First-principles data

Sr2CoPtO6 (space group I4/m), (100) surface, 10.5 Å film; DFT-LDA; calculated band gap: 0.00 eV
CuHgO2(010) surface (space group C2/m), 9.0 Å thick layer; r²SCAN; calculated band gap: 0.36 eV
ordered Zr0.5Ti0.5C(11-20) surface (space group R-3m), 9.5 Å thick layer; HSE12; calculated band gap: 0.00 eV
Pt3Pd2Zn4(0001) surface (space group P-3m1), 8.0 Å thick layer; HSE; calculated band gap: 0.00 eV
Ga2Te5(101) surface (space group I4/m), 5.1 Å thick layer; N12-SX; calculated band gap: 1.55 eV [experimental value: Ga2Te5 (I4/m): smallest direct gap 1.36 eV (film, optical absorption corrected for scattering)]
ScPtNiGa(11-20) surface (space group P-6m2), 8.3 Å thick layer; BEEF-vdW; calculated band gap: 0.00 eV
YAgCu(110) surface (space group I4mm), 12.5 Å thick layer; GGA-PBEsol; calculated band gap: 0.00 eV
LaRuSbO6(11-20) surface (space group P312), 7.9 Å thick layer; N12 (remark: doubtful: the gap is so narrow that the bands may be crossed or inverted); calculated band gap: 0.06 eV
ordered InP0.5Sb0.5(110) surface (space group I-42d), 8.8 Å thick layer; GGA-PBEsol; calculated band gap: 1.00 eV
SrSc2In3(101) surface (space group P4/mmm), 6.9 Å thick layer; GGA-PBEsol; calculated band gap: 0.00 eV
Mo2C (space group Pbcn); HISS; calculated band gap: 0.00 eV [experimental value: band gap 0 eV (a metal, no gap)]
SrAu6Ge(10-10) surface (space group R-3m), 9.9 Å thick layer; HISS; calculated band gap: 0.00 eV